DFT results

InAlO₃ [R3m], uniaxial strain ∥ [112̄0]: +1.5% | r²SCAN+rVV10 | energy relative to the unstrained cell 1.548 meV/atom | uniaxial stress, positive in tension 3.145 GPa
AsSBr [P1̄] | optB88-vdW | lowest optical phonon at the zone centre (negative if imaginary) 47.15 cm⁻¹
Mg₄PdTl [I422] | PET-OMat-S (machine-learned potential) | lowest optical phonon at the zone centre (negative if imaginary) 65.23 cm⁻¹
LiCuSc₂Se₄ [I4̄2m] | r2SCAN (remark: without LO-TO splitting) | top optical phonon 316 cm-1
SbPSe [Immm] | SevenNet-0 (machine-learned potential) | energy of formation 0.11 eV/atom
delafossite AgAlO2 [R-3m] | WC | computed smallest direct gap 2.815 eV
corundum-type In2O3 [R-3c], +1.5% biaxial strain in the (11-20) plane, other dimensions held | r2SCAN | lowest optical phonon at the zone centre (negative if imaginary) 122.0 cm⁻¹ | mean electronic relative permittivity 4.594 | long-wavelength refractive index (mean over directions) 2.143; vs measured: unstrained In2O3 (Ia-3): electronic permittivity = 3.95, refractive index = 1.95 (at 1250 nm)
VTaCN [P-6m2] | PBEsol+DMFT | computed band gap 0.00 eV
MgCdZn₂S₄ [I4̄2m] | PET-OMAD-S+D3(BJ) (machine-learned potential) | elastic constant C44 30.96 GPa | Poisson's ratio (Hill average) 0.355 | longitudinal speed of sound in a polycrystal 5.050 km/s | transverse speed of sound in a polycrystal 2.392 km/s | elastic Debye temperature 291.9 K
SnGe7Si4 [P1] | HSE06 (remark: doubtful) | mean electron mass 0.26 m_e
K₃RbBr₄ [Cmmm] | r2SCAN | hole mass (harmonic mean over directions) 1.437 m_e
kesterite Cu₂NiGeS₄ | r2SCAN | density of states within about 0.2 eV of the Fermi level 0.762 states/eV per atom
LiBaSrO₆I [R3] | r2SCAN (remark: doubtful) | computed band gap 3.18 eV
Sc₂VZnN [P4/mmm] | PBEsol (remark: without LO-TO splitting) | top optical phonon 677 cm-1
Ti₃VC₂N₂ [Cmmm] | r2SCAN | electron-phonon coupling constant λ 0.663 | electrons' mean free path at 300 K 3.483 nm
Cr₂Co [Fd3̄m], -0.5% (111) biaxial strain | r²SCAN+rVV10 | energy relative to the unstrained cell 0.795 meV/atom | mean in-plane stress, positive in tension -2.285 GPa
ZrTiGeS6 [P3m1] | r²SCAN+rVV10 | energy of formation -1.25 eV/atom
PbTi₂SnO₆ [Amm2], +3.6% biaxial strain parallel to (001), zero out-of-plane strain | HSE06 | computed smallest direct gap 2.571 eV
Ba₂Pd₂SiGe₅ [Amm2] | OFR2 | volume 20.9 Å³/atom
NbNiCuAl [P6̄m2] | PBEsol | bulk modulus 181 GPa
Cs2SiP2 [Ibam] | r2SCAN | density 3.534 g/cm³ | mean distance to the nearest neighbour 2.772 Å | lattice constant a 7.550 Å | lattice constant b 14.30 Å | lattice constant c 6.194 Å | mean distance from the Cs site to its 10 nearest neighbours 3.744 Å; vs measured: a = 14.127, b = 7.462, c = 6.196 Å (published cell from J. Less-Common Met. 175, on the paper's own axes)
TeBiBr [P3m1] | PBE0 | computed smallest direct gap 2.458 eV; vs measured: smallest direct gap = 0.5 eV (295 K, absorption edge)
SrPt₂GaAl [I4̄m2] | r2SCAN | resistivity times mean free path, ρλ (along c) 22.70 10⁻¹⁶ Ω m²
calcium pyrovanadate (Ca₂V₂O₇) [P1̄], +2% biaxial strain parallel to (001), zero out-of-plane strain | r²SCAN+D3(BJ)-ATM | mean electronic relative permittivity 3.701 | long-wavelength refractive index (mean over directions) 1.924
CuAl₃As₂Se₂ [P4̄m2] | PBEsol+U | hole mass (harmonic mean over directions) 0.298 m_e
Ca₈SeSTe₆ [Pmm2] | HSE06 | computed band gap 2.96 eV
β-Sn [I41/amd], -1.2% uniaxial strain along [100] | HSE06 (remark: doubtful) | energy relative to the unstrained cell 1.090 meV/atom
Sr₂BaCaMg₂P₂As₂ [Cm] | PBE0 | computed band gap 2.43 eV
KGa2F7 [Cmmm] | LDA (remark: doubtful: it includes the strain energy of another functional's geometry) | energy of formation -2.87 eV/atom
In₄GaP₄Sb [Imm2], under 6 GPa | GFN1-xTB (tight binding) (remark: without LO-TO splitting) | top optical phonon 401 cm-1
InAlBP₃ [Pmn2₁] | LDA | volume 18.0 Å³/atom
WTi3SSe7 [P3m1] | rVV10 | volume 22.1 Å³/atom